formula, space group, case, functional, result, experiment
rhombohedral Mn2CoNiAs2, "R3m, rhombohedral", at 6 GPa, GGA-PBEsol, lattice constant a 3.835 Å; lattice constant c 18.86 Å; density 7.824 g/cm³; mean distance to the nearest neighbour 2.341 Å; mean distance from the As site to its 4 nearest neighbours 2.352 Å, -
TiO2, P3221, -0.8% biaxial strain in the (0001) plane, GGA-PBEsol, lattice constant a 5.667 Å; lattice constant c 6.340 Å; density 2.257 g/cm³; mean distance to the nearest neighbour 1.807 Å; shortest distance from Ti to its first shell of neighbours 1.807 Å; longest distance from Ti to its first shell of neighbours 1.807 Å, "unstrained TiO2 (rutile, P42/mnm): density = 4.26 g/cm³ (white pigment)"
monoclinic SiGe, "Cm, monoclinic", -, GGA-PBEsol, lattice constant a 12.99 Å; lattice constant b 3.922 Å; lattice constant c 5.540 Å; density 3.929 g/cm³; mean distance to the nearest neighbour 2.377 Å; β of the conventional cell 115.2 °, -
rhombohedral Hf5SiN8, "R-3m, rhombohedral", at 10 GPa, GGA-PBEsol, lattice constant a 6.239 Å; lattice constant c 14.60 Å; density 10.45 g/cm³; mean distance to the nearest neighbour 1.999 Å; shortest distance from Hf to its first shell of neighbours 1.958 Å; longest distance from Hf to its first shell of neighbours 2.142 Å, -
tetragonal La2WO6, "I-42m, tetragonal", -, GGA-PBEsol, lattice constant a 4.255 Å; lattice constant c 16.22 Å; density 6.306 g/cm³; mean distance to the nearest neighbour 2.064 Å; shortest distance from W to its first shell of neighbours 1.788 Å; longest distance from W to its first shell of neighbours 1.788 Å, -
SnSi3C2Ge2, Cm, +1% biaxial strain in the (001) plane, r²SCAN, lattice constant a 11.76 Å; lattice constant b 3.657 Å; lattice constant c 6.303 Å; density 4.627 g/cm³; mean distance to the nearest neighbour 2.065 Å; shortest distance from Si to its first shell of neighbours 1.904 Å, -
BaScInSi2, Cmmm, +1.2% biaxial strain in the (001) plane, GGA-PBE, lattice constant a 11.11 Å; lattice constant b 12.20 Å; lattice constant c 3.752 Å; density 4.615 g/cm³; mean distance to the nearest neighbour 2.802 Å; shortest distance from Sc to its first shell of neighbours 2.781 Å, -
orthorhombic LiHS, "Pmc21, orthorhombic", -3% uniaxial strain along [010], GGA-PBEsol, lattice constant a 6.182 Å; lattice constant b 3.747 Å; lattice constant c 7.712 Å; density 1.488 g/cm³; mean distance to the nearest neighbour 1.719 Å; shortest distance from H to its first shell of neighbours 1.359 Å, "LiHS (Pmc21): a = 6.149, b = 3.938, c = 7.834 Å (diffraction, on the paper's own axes); unstrained LiHS (P42/mmc): density = 1.38 g/cm³"
InGaO3, I4/mcm, at 12 GPa, GGA-PBE, lattice constant a 5.344 Å; lattice constant c 7.340 Å; density 7.367 g/cm³; mean distance to the nearest neighbour 1.976 Å; shortest distance from O to its first shell of neighbours 1.835 Å; longest distance from O to its first shell of neighbours 2.225 Å, -
hexagonal Rb5CuSe3, "P-62m, hexagonal", +2% biaxial strain in the (11-20) plane, GGA-PBE, lattice constant a 9.206 Å; lattice constant c 5.293 Å; density 3.169 g/cm³; mean distance to the nearest neighbour 3.008 Å; shortest distance from Rb to its first shell of neighbours 3.355 Å; longest distance from Rb to its first shell of neighbours 3.599 Å, -
hexagonal TlGeN2, "P63/mmc, hexagonal", at 6 GPa, GGA-PBEsol, lattice constant a 3.441 Å; lattice constant c 11.74 Å; density 8.419 g/cm³; mean distance to the nearest neighbour 1.888 Å; shortest distance from Tl to its first shell of neighbours 2.315 Å; longest distance from Tl to its first shell of neighbours 2.315 Å, -
cubic Pr2Cr21C6, "Fm-3m, cubic", -, GGA-PBE, lattice constant a 10.87 Å, -
GaAlO3, R-3, -, GGA-PBEsol, lattice constant a 4.887 Å; lattice constant c 13.26 Å; density 5.258 g/cm³; mean distance to the nearest neighbour 1.884 Å, -
CdZn2Se3, P3m1, +1.5% uniaxial strain along [11-20], r²SCAN, lattice constant a 4.092 Å; lattice constant c 20.32 Å; density 5.352 g/cm³; mean distance to the nearest neighbour 2.485 Å; shortest distance from Cd to its first shell of neighbours 2.605 Å; longest distance from Cd to its first shell of neighbours 2.644 Å, -
orthorhombic InAlN2, "Pmc21, orthorhombic", -, GGA-PBE, lattice constant a 3.322 Å; lattice constant b 5.816 Å; lattice constant c 5.424 Å; density 5.382 g/cm³; mean distance to the nearest neighbour 1.973 Å; shortest distance from Al to its first shell of neighbours 1.897 Å, -
hexagonal Pt2Ge, "P63/mmc, hexagonal", at 3 GPa, GGA-PBEsol, lattice constant a 4.193 Å; lattice constant c 5.912 Å; density 17.07 g/cm³; mean distance to the nearest neighbour 2.559 Å; shortest distance from Ge to its first shell of neighbours 2.421 Å; longest distance from Ge to its first shell of neighbours 2.421 Å, -
SnPtTe4, P2/m, -3% biaxial strain in the (010) plane, rev-vdW-DF2, lattice constant a 5.349 Å; lattice constant b 4.249 Å; lattice constant c 7.078 Å; density 8.507 g/cm³; mean distance to the nearest neighbour 2.765 Å; shortest distance from Sn to its first shell of neighbours 2.910 Å, -
tetragonal TiNbO4, "P-4m2, tetragonal", -, GGA-PBEsol, lattice constant a 3.448 Å; lattice constant c 5.075 Å; density 5.636 g/cm³; mean distance to the nearest neighbour 1.959 Å; shortest distance from Ti to its first shell of neighbours 1.960 Å; longest distance from Ti to its first shell of neighbours 1.960 Å, -
trigonal Zr3CN2, "P-3m1, trigonal", +2.25% uniaxial strain along [1-100], GGA-PBEsol, lattice constant a 3.303 Å; lattice constant c 7.892 Å; density 7.081 g/cm³; mean distance to the nearest neighbour 2.284 Å; shortest distance from Zr to its first shell of neighbours 2.273 Å; longest distance from Zr to its first shell of neighbours 2.358 Å, -
4H-SiC, "P63mc, hexagonal", -1.5% biaxial strain in the (0001) plane, GGA-PBE, lattice constant a 3.048 Å; lattice constant c 10.16 Å; density 3.260 g/cm³; mean distance to the nearest neighbour 1.873 Å; shortest distance from C to its first shell of neighbours 1.872 Å; longest distance from C to its first shell of neighbours 1.900 Å, "unstrained SiC (4-layer polytype, P63mc): density = 3.2 g/cm³ (ceramic, sintered, mixed 4H/6H, powder with 1.69 wt% O); unstrained SiC (4H, P63mc): a = 3.073, c = 10.05 Å"
monoclinic Tb2Fe14Ga3C2, "C2/m, monoclinic", -, GGA-PBE, lattice constant a 9.737 Å; lattice constant b 8.560 Å; lattice constant c 6.513 Å; β of the conventional cell 98.70 °, -
tetragonal RuNbN2, "P4/mmm, tetragonal", at 3 GPa, GGA-PBE, lattice constant a 3.096 Å; lattice constant c 4.304 Å; density 8.934 g/cm³; mean distance to the nearest neighbour 2.152 Å; shortest distance from Ru to its first shell of neighbours 2.152 Å; longest distance from Ru to its first shell of neighbours 2.189 Å, -
α-GeTe, "R3m, rhombohedral", -, GGA-PBEsol, lattice constant a 4.156 Å; lattice constant c 10.44 Å; density 6.385 g/cm³; mean distance to the nearest neighbour 2.827 Å, "a = 4.164, c = 10.69 Å (rhombohedral, 298 K, hexagonal axes), density = 6.17 g/cm³ (single crystal, 298 K)"
rhombohedral Cr4PbO8, "R-3m, rhombohedral", -, PBE+U, lattice constant a 5.960 Å; lattice constant c 17.67 Å, -